According to r²SCAN+U, BaFeF$_{4}$ in #36 has a calculated density of 4.88 g/cm3 and an energy above the convex hull of competing phases of -4 meV atom⁻¹. As measured, BaFeF4 (Cmc21) has a density of 4.74 g/cm³.

At the r²SCAN+rVV10 level, TlFeBr$_{4}$ in #52 shows a volume of 32.4 Å³/atom. Experimentally, TlFeBr4 (Pnna) has a volume of 33.91 Å³/atom (diffraction).

At the r2SCAN meta-GGA level, Cs$_{10}$Ag$_{5}$F$_{16}$ in #87 shows a calculated density of 5.01 g/cm3, an energy above the convex hull of competing phases of 27 meV atom⁻¹ and an E$_{coh}$ per atom of 3.43 eV atom⁻¹.

At the HSE06 hybrid DFT level, AcThPS$_{3}$ in #11 shows a calculated lowest direct bandgap of 0.79 eV.

At the r2SCAN meta-GGA level, alpha-LiNH$_{2}$ in #82 shows a calculated electronic band gap of 3.88 eV.

At the r²SCAN+rVV10 level, Hg$_{2}$TiSe$_{2}$ in #164 shows a ΔE$_{f}$ of -0.76 eV atom⁻¹.

At the r2SCAN meta-GGA level, NiRhHg$_{4}$ in #123 shows a ΔE$_{f}$ of 0.01 eV atom⁻¹.

According to r2SCAN meta-GGA, LiAuSe$_{2}$ in #12 has a ΔE$_{f}$ of -0.57 eV atom⁻¹.

At the r²SCAN+rVV10 level, Ba$_{5}$HTe$_{2}$F$_{7}$ in #1 shows a magnetic moment per atom of 0.00 μB per atom.

According to r2SCAN meta-GGA, Tl$_{3}$Ti$_{2}$F$_{11}$ in #139 has a calculated density of 5.33 g/cm3 and an E$_{coh}$ per atom of 4.67 eV atom⁻¹.

According to r2SCAN meta-GGA, Rb$_{2}$K$_{4}$O$_{3}$ in #71 has a magnetic moment per atom of 0.00 μB per atom.

According to r²SCAN+U, CsNiF$_{4}$ in #88 has a ΔE$_{f}$ of -2.24 eV atom⁻¹.